We ran r²SCAN on LaSnSbO6 (P312) (temperature: 300, grain: 20) and found that its lattice thermal conductivity along c at 300 K by the Boltzmann equation in r2SCAN is 6.58 W/(m K).
We ran r2SCAN+rVV10 on ScBr₂F (Immm) (temperature: 300) and found that its lattice thermal conductivity along c at 300 K by the Boltzmann equation in r2SCAN is 0.88 W/(m K).
We ran r²SCAN on AuGaO₂ (R3̄m) (temperature: 300) and found that its lattice thermal conductivity along c at 300 K by the Boltzmann equation in r2SCAN is 27.95 W/(m K).
When LiBe₂GaTe₄ (I4̄2m) (temperature: 300) is calculated with r²SCAN, the lattice thermal conductivity along c at 300 K by the Boltzmann equation in r2SCAN is 14.38 W/(m K) and the rise in the lattice thermal conductivity in r2SCAN at 300 K with one isotope of each element is 8.8 %.
When BeTe (F-43m) (temperature: 300) is calculated with r2SCAN+rVV10, the lattice thermal conductivity along c at 300 K by the Boltzmann equation in r2SCAN is 83.51 W/(m K).
When Na2TaNbO4 (P-3m1) (temperature: 300) is calculated with r²SCAN, the lattice thermal conductivity along c at 300 K by the Boltzmann equation in r2SCAN is 3.46 W/(m K).
We ran r²SCAN on GePN3 (Cc) (temperature: 300) and found that its lattice thermal conductivity along c at 300 K by the Boltzmann equation in r2SCAN is 59.80 W/(m K).
When Mg₈CuAg₇Sb₈ (C2) (temperature: 300) is calculated with r2SCAN+rVV10, the lattice thermal conductivity along c at 300 K by the Boltzmann equation in r2SCAN is 0.58 W/(m K).
When Li₆BaBi₂Te (R3m) (temperature: 300) is calculated with r2SCAN+rVV10, the lattice thermal conductivity along c at 300 K by the Boltzmann equation in r2SCAN is 1.11 W/(m K).
When delafossite LaCuO₂ (temperature: 300) is calculated with r²SCAN, the lattice thermal conductivity along c at 300 K by the Boltzmann equation in r2SCAN is 20.28 W/(m K).
We ran r2SCAN+rVV10 on ordered Ga₀.₅Al₀.₅Sb (R3m) (temperature: 300) and found that its lattice thermal conductivity along c at 300 K by the Boltzmann equation in r2SCAN is 38.04 W/(m K).
When Cs₅RbIn₂Bi₂As₂ (C2/m) (temperature: 300) is calculated with r2SCAN+rVV10, the lattice thermal conductivity along c at 300 K by the Boltzmann equation in r2SCAN is 0.25 W/(m K).
We ran r²SCAN on Al₂GeO₅ (Pnma) (temperature: 300) and found that its lattice thermal conductivity along c at 300 K by the Boltzmann equation in r2SCAN is 13.93 W/(m K).
When DyBO₃ (dysprosium borate) (C2/c) (temperature: 300) is calculated with r²SCAN, the lattice thermal conductivity along c at 300 K by the Boltzmann equation in r2SCAN is 7.22 W/(m K).
When InSbSi₂Te₆ (R3) (temperature: 300) is calculated with r2SCAN+rVV10, the lattice thermal conductivity along c at 300 K by the Boltzmann equation in r2SCAN is 0.73 W/(m K).
When Be₅PtTe₆ (P4̄m2) (temperature: 300) is calculated with r²SCAN, the lattice thermal conductivity along c at 300 K by the Boltzmann equation in r2SCAN is 7.21 W/(m K).
We ran r2SCAN+rVV10 on LiBSe₂ (P4̄m2) (temperature: 300, grain: 20) and found that its lattice thermal conductivity along c at 300 K by the Boltzmann equation in r2SCAN is 15.35 W/(m K).
When zinc-blende CdTe (F-43m) (temperature: 300) is calculated with r²SCAN, the lattice thermal conductivity along c at 300 K by the Boltzmann equation in r2SCAN is 6.18 W/(m K). Experimentally, it has a thermal conductivity of 0.06 W/(cm K) (zincblende).
We ran r²SCAN on Ti₅Ni₄CuGaGe₄ (R3m) (temperature: 300) and found that its lattice thermal conductivity along c at 300 K by the Boltzmann equation in r2SCAN is 16.73 W/(m K) and its rise in the lattice thermal conductivity in r2SCAN at 300 K with one isotope of each element is 8.0 %.
We ran r²SCAN on MgAs₂O₆ (P3̄1m) (temperature: 300) and found that its lattice thermal conductivity along c at 300 K by the Boltzmann equation in r2SCAN is 9.35 W/(m K) and its ratio of the lattice thermal conductivity to the linear expansion at 300 K in r2SCAN is 2.37 MW/m.
When LiMg2GaTe4 (I-42m) (temperature: 300) is calculated with r²SCAN, the lattice thermal conductivity along c at 300 K by the Boltzmann equation in r2SCAN is 8.39 W/(m K) and the rise in the lattice thermal conductivity in r2SCAN at 300 K with one isotope of each element is 2.5 %.
We ran r2SCAN+rVV10 on SrBeI₄ (Pnma) (temperature: 300) and found that its lattice thermal conductivity along c at 300 K by the Boltzmann equation in r2SCAN is 0.28 W/(m K).
We ran r²SCAN on NaCaLuZn₃O₆ (P2₁2₁2₁) (temperature: 300) and found that its lattice thermal conductivity along c at 300 K by the Boltzmann equation in r2SCAN is 1.38 W/(m K).
We ran r²SCAN on G-type neodymium disilicate (P2₁/c) (temperature: 300) and found that its lattice thermal conductivity along c at 300 K by the Boltzmann equation in r2SCAN is 1.54 W/(m K). As measured, Nd2Si2O7 (P41) has a thermal conductivity of 1.2 W/(m K) (polycrystal, 295 K, steady-state thermoreflectance).